We ran PET-OMat-S (machine-learned potential) on Co2FeGa [Fm-3m] and found that its volume is 11.7 Å³/atom. Experiment gives it a volume of 11.80 Å³/atom (diffraction).
We ran SOGGA on orthorhombic SrYLuH₈ [Pmm2] ((2+2) SL) and found that its volume is 13.7 Å³/atom.
We ran PET-OMat-S (machine-learned potential) on tetragonal UCuP₂ [P4/nmm] and found that its volume is 16.6 Å³/atom.
We ran PBEsol on Ta2AsP [Pmm2] (4 + 4 superlattice) and found that its volume is 16.3 Å³/atom.
We ran MACE-MPA-0 (machine-learned potential) on rhombohedral PtAuAg₂ [R-3m] ((4+4) SL) and found that its volume is 17.1 Å³/atom.
When V2CSn MAX phase [P63/mmc] is calculated with r2SCAN, the volume is 13.5 Å³/atom.
When A15 V3Ga [Pm-3n] is calculated with PET-OMat-S (machine-learned potential), the volume is 13.7 Å³/atom.
We ran r2SCAN on tetragonal Hf₂Cu₂SnSiP₂ [P-4m2] and found that its volume is 16.0 Å³/atom.
When orthorhombic Nb₂SeS [Pmm2] ((4+4) SL) is calculated with PET-OMat-S (machine-learned potential), the volume is 17.0 Å³/atom.
When cubic silicon ditelluride [Pa-3] is calculated with BEEF-vdW, the volume is 27.3 Å³/atom.
We ran AM05 on trigonal NaLaNiCuAs₂ [P3m1] ((1+1) SL) and found that its volume is 20.0 Å³/atom.
We ran PET-OMat-S (machine-learned potential) on orthorhombic Sc₃Ru₂Co [Cmmm] and found that its volume is 16.1 Å³/atom.
When tetragonal WIr₂Pt₂ [P4/m] ((1+1) SL) is calculated with PET-OMat-S (machine-learned potential), the volume is 15.1 Å³/atom.
When monoclinic ScTi₂Co [P2₁/m] is calculated with r2SCAN, the volume is 17.1 Å³/atom.
We ran PBEsol on Nb2Te2S [C2/m] and found that its volume is 21.4 Å³/atom.
We ran HSE06 on orthorhombic Y₂Cr₂In [Cmmm] and found that its volume is 21.6 Å³/atom.
When cubic CaZrO3 [Pm-3m] is calculated with rigid-ion Morse (force field), the volume is 14.0 Å³/atom. Experimentally, it has a volume of 12.99 Å³/atom (diffraction).
When ZrTiNi2Pd2 [Cmm2] (2 + 2 superlattice) is calculated with EAM (force field) (remark: doubtful: it relaxed to a cell whose proportions differ from the given one's by over 8%), the volume is 15.4 Å³/atom.
We ran PBEsol on Heusler TiFe₂Al and found that its volume is 11.9 Å³/atom.
When tetragonal ScSeF [P4/nmm] is calculated with PBEsol, the volume is 14.7 Å³/atom.
We ran HSE06 on cubic VRu₃ [Pm-3m] and found that its volume is 13.2 Å³/atom.
When tetragonal CoCu₂Ni₂ [I4mm] is calculated with EAM (force field), the volume is 11.3 Å³/atom.
When rhombohedral Cu₅Sn [R32] is calculated with SevenNet-0 (machine-learned potential), the volume is 13.6 Å³/atom.
When cubic Li₂AgSb [F-43m] is calculated with r2SCAN, the volume is 18.0 Å³/atom. When it is measured, the volume is 17.83 Å³/atom (diffraction).
We ran r2SCAN on tetragonal CaCoAuSiGe [P-4m2] ((2+2) SL) (remark: doubtful) and found that its volume is 17.7 Å³/atom.
When cubic Pd₆AlIn [Fm-3m] ((1+1) SL) is calculated with PET-OMat-S (machine-learned potential), the volume is 15.7 Å³/atom.
When rhombohedral V₃Cr₃Au₂ [R-3] ((2+2) SL) is calculated with PBEsol, the volume is 13.3 Å³/atom.
We ran PET-MAD-S 1.6 (machine-learned potential) on tetragonal NbMoWAl [P4/mmm] ((2+2) SL) and found that its volume is 15.9 Å³/atom.
We ran PET-OMAD-S (machine-learned potential) on tetragonal LaAuIn₃ [I4mm] and found that its volume is 25.0 Å³/atom.
When tetragonal MoWB₂O₈ [P-4] ((2+2) SL) is calculated with r2SCAN, the volume is 15.1 Å³/atom.
When cubic aluminum monoselenide [Fm-3m] is calculated with r2SCAN, the volume is 20.1 Å³/atom.
We ran HSE06 on CsCdBr3 [P63/mmc] and found that its volume is 36.5 Å³/atom. In the lab, CsCdBr3 (P63mc) shows a volume of 34.87 Å³/atom (293 K, diffraction).